Experiment gives CuAlSe2 (I-42d) a band gap of 2.7 eV (chalcopyrite, direct). With hybrid DFT (HSE06), we obtain for chalcopyrite copper aluminum diselenide a calculated largest eigenvalue gap in the neighborhood of the Fermi level of 2.276 eV and a calculated ε(lowest unoccupied) − ε(highest occupied) of 2.276 eV.

Calculations on the N_O defect (site 2 of 3) in Ag6ClF3Mo2O7 [P3m1, No. 156] (1/14 substitution) with hybrid DFT (HSE06) yield a calculated largest eigenvalue gap in the neighborhood of the Fermi level of 2.659 eV and a calculated ε(lowest unoccupied) − ε(highest occupied) of 0.000 eV.

Calculations on CaRuO4 [I41/amd] with hybrid DFT (HSE06) yield a calculated largest eigenvalue gap in the neighborhood of the Fermi level of 2.444 eV, a calculated ε(lowest unoccupied) − ε(highest occupied) of 2.444 eV and a highest spin moment of any atom of 0.927 μB.

In experiments on undoped LiNbO3 (R3c), the band gap is 4.0 eV (approximate). Calculations on the P_O defect in ferroelectric lithium niobate (1/24 substitution) with DD-r²SCANH (remark: doubtful) yield a calculated largest eigenvalue gap in the neighborhood of the Fermi level of 2.532 eV.

In experiments on undoped MgSe (zincblende, F-43m), the band gap is 4.0 eV. With hybrid DFT (HSE06), we obtain for the Si_Mg defect in zincblende magnesium selenide (x_Si = 12.5%) a calculated largest eigenvalue gap in the neighborhood of the Fermi level of 1.335 eV and a calculated ε(lowest unoccupied) − ε(highest occupied) of 1.335 eV.

With hybrid DFT (HSE06), we obtain for the Cu_i[0] defect in Ag2GeMnS4 [I-4, No. 82] (32 atoms per supercell) a calculated largest eigenvalue gap in the neighborhood of the Fermi level of 1.424 eV and a calculated ε(lowest unoccupied) − ε(highest occupied) of 0.000 eV.

With hybrid DFT (HSE06), we obtain for the V_Se[0] defect (site 1 of 4) in ordered Cd0.75Zn0.25Se [Pm, No. 6] (32 atoms per supercell) a calculated largest eigenvalue gap in the neighborhood of the Fermi level of 2.230 eV and a calculated ε(lowest unoccupied) − ε(highest occupied) of 2.230 eV.

Calculations on a neutral Br vacancy in BrCl [Cmcm] (32-atom cell) with r²SCAN+D3(BJ) (remark: doubtful: the moment doesn't fit the electron count, so bands are partly filled on this k-mesh) yield a calculated largest eigenvalue gap in the neighborhood of the Fermi level of 1.927 eV and a calculated ε(lowest unoccupied) − ε(highest occupied) of 0.000 eV.

Calculations on a neutral S vacancy (site 1 of 5) in SnPt4S10 [C2/m] (30-atom cell) with DD-RSH-CAM yield a calculated largest eigenvalue gap in the neighborhood of the Fermi level of 0.613 eV and a calculated ε(lowest unoccupied) − ε(highest occupied) of 0.613 eV.

With hybrid DFT (HSE06), we obtain for Y substituting for Sc (site 3 of 5) in Sc5Cu5O13 [P1] (20% Y) (remark: doubtful) a calculated largest eigenvalue gap in the neighborhood of the Fermi level of 0.660 eV, a calculated ε(lowest unoccupied) − ε(highest occupied) of 0.510 eV, a net μ_spin per cell of 2 μB and a highest spin moment of any atom of 0.692 μB.

In the lab, undoped CuO2Sc (phase not stated) shows an optical gap of 3.3 eV. Calculations on the Lu_Sc defect in 2H-CuO2Sc (x_Lu = 12.5%) with DD-PBE0 yield a calculated largest eigenvalue gap in the neighborhood of the Fermi level of 3.865 eV and a calculated ε(lowest unoccupied) − ε(highest occupied) of 3.865 eV.

Calculations on S substituting for P in BeSiP2 [I-42d] (1 in 32) with optPBE-vdW yield a calculated largest eigenvalue gap in the neighborhood of the Fermi level of 1.222 eV and a calculated ε(lowest unoccupied) − ε(highest occupied) of 0.000 eV.

Calculations on the Sn_Ge defect in ordered BeGeP0.5As1.5 [C2, No. 5] (1/8 substitution) with DFT (LDA) yield a calculated largest eigenvalue gap in the neighborhood of the Fermi level of 0.648 eV and a calculated ε(lowest unoccupied) − ε(highest occupied) of 0.648 eV.

As measured, undoped Ag2SnTe3 (phase not stated) has a band gap of 0.08 eV (thermal gap, transport). With hybrid DFT (HSE06), we obtain for the Sn_i[0] defect in Ag2SnTe3 [Cc, No. 9] (36 atoms per supercell) a calculated largest eigenvalue gap in the neighborhood of the Fermi level of 0.638 eV and a calculated ε(lowest unoccupied) − ε(highest occupied) of 0.638 eV.

Calculations on the P_O defect (site 2 of 2) in Bi2LaO6Sc [R3, No. 146] (1/24 substitution) with hybrid DFT (HSE06) yield a calculated largest eigenvalue gap in the neighborhood of the Fermi level of 1.637 eV, a calculated ε(lowest unoccupied) − ε(highest occupied) of 1.313 eV, a net μ_spin per cell of 1 μB and a highest spin moment of any atom of 0.387 μB.

When undoped CrLa2O6 (C2/c) is measured, the band gap is 2.39 eV (powder, diffuse reflectance absorption edge). With r²SCAN+rVV10, we obtain for the S_O defect (site 3 of 3) in CrLa2O6 [C2/c, No. 15] (1/24 substitution) a calculated largest eigenvalue gap in the neighborhood of the Fermi level of 1.472 eV and a calculated ε(lowest unoccupied) − ε(highest occupied) of 1.472 eV.

Calculations on C6FeMn2N6 [P-31m, No. 162] with DFT-PBEsol yield a calculated largest eigenvalue gap in the neighborhood of the Fermi level of 1.895 eV and a calculated ε(lowest unoccupied) − ε(highest occupied) of 1.895 eV.

With r²SCAN+rVV10, we obtain for KLiO2Zn [C2/m, No. 12] a calculated largest eigenvalue gap in the neighborhood of the Fermi level of 2.883 eV and a calculated ε(lowest unoccupied) − ε(highest occupied) of 2.883 eV.

With MS1, we obtain for ordered Sn0.25Ge0.75Se0.875Te0.125 [Cm, No. 8] a calculated largest eigenvalue gap in the neighborhood of the Fermi level of 0.684 eV and a calculated ε(lowest unoccupied) − ε(highest occupied) of 0.684 eV.

With EV93, we obtain for the Zn_Mg[0] defect (site 2 of 3) in ordered Mg0.75Zn0.25O [C2/m, No. 12] (32 atoms per supercell) a calculated largest eigenvalue gap in the neighborhood of the Fermi level of 2.731 eV and a calculated ε(lowest unoccupied) − ε(highest occupied) of 2.731 eV.

Calculations on Br6GeRbSb [P312, No. 149] with DFT-PBEsol yield a calculated largest eigenvalue gap in the neighborhood of the Fermi level of 2.549 eV and a calculated ε(lowest unoccupied) − ε(highest occupied) of 2.549 eV.

Calculations on the V_Sc[0] defect (site 3 of 3) in C2S2Sc3Y [P3m1, No. 156] (32 atoms per supercell) with DFT (r2SCAN) yield a calculated largest eigenvalue gap in the neighborhood of the Fermi level of 0.275 eV and a calculated ε(lowest unoccupied) − ε(highest occupied) of 0.000 eV.

Calculations on the V_Ga[0] defect in AuGaSe2 [Cc, No. 9] (32 atoms per supercell) with DFT (r2SCAN) (remark: doubtful: the moment doesn't fit the electron count, so bands are partly filled on this k-mesh) yield a calculated largest eigenvalue gap in the neighborhood of the Fermi level of 0.635 eV and a calculated ε(lowest unoccupied) − ε(highest occupied) of 0.000 eV.

Calculations on the Al_Zn defect in PbS4Zn3 [P-43m, No. 215] (1/12 substitution) with DFT (LDA) yield a calculated largest eigenvalue gap in the neighborhood of the Fermi level of 0.601 eV and a calculated ε(lowest unoccupied) − ε(highest occupied) of 0.000 eV.